Computed values

GW (G0W0@PBE) run on NaNbO3 (space group R3m) finished: calculated bandgap energy = 3.65 eV [experimental value: NaNbO3 (Pbcm): band gap = 3.4 eV (photoconductivity)]
PBEsol run on LaVZn2 intermetallic (space group P4/mmm, tetragonal), same cell size and shape as LaMnZn2 finished: average nearest-neighbor distance ⟨d_NN⟩ = 2.768 angstrom, V-site bond length averaged over the 8 nearest neighbours = 2.627 angstrom
PBE+D3(BJ) run on YOBiS2 (space group P4/nmm, tetragonal) finished: lowest zone-centre optic mode frequency (negative when imaginary) = 30.90 cm-1
GW (G0W0@PBEsol) run on rutile-type ZrO2 (space group P42/mnm) finished: calculated direct band gap = 5.177 eV [experimental value: ZrO2 (monoclinic, P21/c): smallest direct gap = 5.3 eV (electron energy loss spectroscopy)]
SevenNet-0+D3(BJ) (machine-learned potential) run on Ca3Ga2O5Cl2 (space group I4/mmm, tetragonal), under uniaxial strain of +2% in the [110] direction, other dimensions fixed finished: energy difference ΔE with respect to the unstrained lattice = 3.705 meV per atom, stress along the uniaxial loading direction (positive for tension) = 4.173 GPa
PBE run on hafnium tungsten titanium oxide (Hf2WTiO8) (space group C2/m, monoclinic), -0.8% isotropic strain within the (010) plane finished: calculated bandgap energy = 0.00 eV
HSE06 run on ordered Hg0.5Zn0.5I2, 2D sheet finished: VBM depth below vacuum = 6.96 eV
r2SCAN+rVV10 run on Mg3Al intermetallic (space group Pm-3m, cubic) finished: single-crystal elastic constant C44 = 32.25 GPa, Voigt-Reuss-Hill Poisson ratio ν_VRH = 0.260, aggregate compressional wave velocity V_P = 6.512 km/s, aggregate shear-wave velocity V_S = 3.707 km/s, Debye characteristic temperature from elastic data = 447.5 K
AM05 run on SrAg2ZrSn2 intermetallic (space group R3m, rhombohedral), +1.6% isotropic strain within the (0001) plane finished: N(E) within ~0.2 eV of E_F = 0.192 states/eV per atom, energy difference ΔE with respect to the unstrained lattice = 4.934 meV per atom, mean in-plane normal stress in the tension-positive convention = 1.875 GPa
PBEsol run on marcasite-type osmium diphosphide, uniaxial strain ∥ [010]: +1.6% (remark: without LO-TO splitting) finished: highest optical phonon frequency at Γ = 525 cm-1
PBE+D3(BJ) run on monoclinic indium(II) selenide (space group C2/m, monoclinic) finished: calculated direct band gap = 1.085 eV [experimental value: InSe (hexagonal layered): smallest direct gap = 1.4 eV]
MACE-MPA-0 (machine-learned potential) run on Ga5AlAs6 (space group C222) finished: lowest zone-centre optic mode frequency (negative when imaginary) = 76.19 cm-1
PBE run on ordered In0.5Ga0.5As0.5Sb0.5 (space group Pmm2, orthorhombic), +1.2% isotropic strain within the (001) plane (remark: without LO-TO splitting) finished: highest optical phonon frequency at Γ = 209 cm-1
HSE06@PBE run on NaLaZr2O6 (space group P4/mmm), at 4 GPa finished: calculated direct band gap = 5.265 eV
MACE-MPA-0 (machine-learned potential) run on barium zirconium hafnium oxide (Ba3ZrHf2O9) (space group Cmmm, orthorhombic) finished: cell volume per atom = 15.1 A^3/atom
WC run on GeSi4C5 (space group R3m) (remark: doubtful: it includes the strain energy of another functional's geometry) finished: heat of formation = 0.36 eV per atom
r2SCANh run on SnZnS2 (space group P-6m2) finished: calculated bandgap energy = 1.20 eV
PET-OMat-S (machine-learned potential) run on TaSiC2 (space group P3m1) finished: single-crystal elastic constant C44 = 35.16 GPa
PBEsol run on Hf3NiSi4 (space group Pm) finished: heat of formation = -0.64 eV per atom
MACE-MPA-0 (machine-learned potential) run on titanium molybdenum silicide (TiMoSi4) (space group F222, orthorhombic), uniaxial strain ∥ [100]: +2% finished: energy difference ΔE with respect to the unstrained lattice = 4.995 meV per atom, stress along the uniaxial loading direction (positive for tension) = 5.699 GPa
PBEsol run on ordered EuGa0.5Al1.5 (space group R-3m, rhombohedral) finished: heat of formation = -0.50 eV per atom
CHGNet 0.3.0 (machine-learned potential) run on TiVO4 (space group I-4m2) finished: single-crystal elastic constant C11 = 182.6 GPa, single-crystal elastic constant C12 = 213.1 GPa, single-crystal elastic constant C13 = 119.1 GPa, single-crystal elastic constant C33 = 155.3 GPa, single-crystal elastic constant C44 = 27.90 GPa
rSCAN run on Nb2CO (space group R-3m), +2% uniaxial strain along [1-100] finished: N(E) within ~0.2 eV of E_F = 0.274 states/eV per atom, mean magnitude of the group velocity on the Fermi surface = 7.701 10⁵ m/s
SevenNet-l3i5+D3(BJ) (machine-learned potential) run on GaAs (gallium monoarsenide) (space group P6_3mc, hexagonal), same cell size and shape as InAs finished: single-crystal elastic constant C44 = 24.26 GPa, Voigt-Reuss-Hill Poisson ratio ν_VRH = 0.044, aggregate compressional wave velocity V_P = 3.542 km/s, aggregate shear-wave velocity V_S = 2.447 km/s, Debye characteristic temperature from elastic data = 259.4 K [experimental value: unstrained GaAs (F-43m): Poisson's ratio = 0.24, longitudinal speed of sound = 5150 m/s, or 5.15 km/s, transverse speed of sound = 3.35 km/s (single crystal, 300 K, piezoelectrically active shear mode), Debye temperature = 347 K (calorimetric, heat capacity from 1 to 30 K)]